DFT results

According to PBEsol, wadsleyite (Mg₂SiO₄) [Imma, #74] (uniaxial strain ∥ [001]: +1%) has a cell parameter a of 5.700 angstrom, a lattice parameter b of 11.43 angstrom, a cell parameter along the c axis of 8.344 angstrom, a density ρ of 3.437 g/cm3, an average nearest-neighbor distance of 1.788 angstrom and a min. Mg–1NN distance of 2.018 angstrom. When Mg2SiO4 (Imma) is measured, a = 5.698, b = 11.462, c = 8.257 Å (diffraction, on the paper's own axes). When unstrained Mg2SiO4 (β, wadsleyite, Imma) is measured, the density is 3.477 g/cm³ (calculated from X-ray cell).
According to PBE, Tb₅Fe₂Zn₂In₂ [Pbam, #55] has a cell parameter a of 7.641 angstrom, a lattice parameter b of 17.79 angstrom and a cell parameter along the c axis of 3.658 angstrom.
According to r2SCAN, KAg₂BN₂ [I4/mmm, #139] has a cell parameter a of 4.169 angstrom, a cell parameter along the c axis of 10.43 angstrom, a density ρ of 5.377 g/cm3 and an average nearest-neighbor distance of 1.974 angstrom.
According to PBEsol, TaNbO₅ [P2₁/m, #11] has a cell parameter a of 3.900 angstrom, a lattice parameter b of 3.832 angstrom, a cell parameter along the c axis of 12.96 angstrom, a density ρ of 6.069 g/cm3, an average nearest-neighbor distance of 1.889 angstrom and a lattice parameter β (conventional cell) of 90.11 °.
At the PBEsol level, Cr₃RuCN₃ [P3m1, #156] shows a cell parameter a of 2.710 angstrom, a cell parameter along the c axis of 10.51 angstrom, a density ρ of 7.728 g/cm3 and an average nearest-neighbor distance of 1.985 angstrom.
According to PBEsol, Fe₃Co₃Pt₂ [Pmmm, #47] has a cell parameter a of 3.610 angstrom, a lattice parameter b of 3.645 angstrom, a cell parameter along the c axis of 7.342 angstrom, a density ρ of 12.62 g/cm3 and an average nearest-neighbor distance of 2.548 angstrom.
According to r2SCAN, Pb₃SnZr₂O₉ [Cmmm, #65] (external pressure of 12 GPa) has a cell parameter a of 5.728 angstrom, a lattice parameter b of 17.20 angstrom, a cell parameter along the c axis of 4.051 angstrom, a density ρ of 8.873 g/cm3, an average nearest-neighbor distance of 2.153 angstrom and a ⟨d⟩ from the Sn site to its 6 NNs of 2.004 angstrom.
According to PBEsol, Zr₂NiZnGe₂ [Immm, #71] (-1.6% (010) biaxial strain) has a cell parameter a of 3.653 angstrom, a lattice parameter b of 3.879 angstrom, a cell parameter along the c axis of 13.32 angstrom, a density ρ of 7.951 g/cm3, an average nearest-neighbor distance of 2.576 angstrom and a min. Ni–1NN distance of 2.480 angstrom.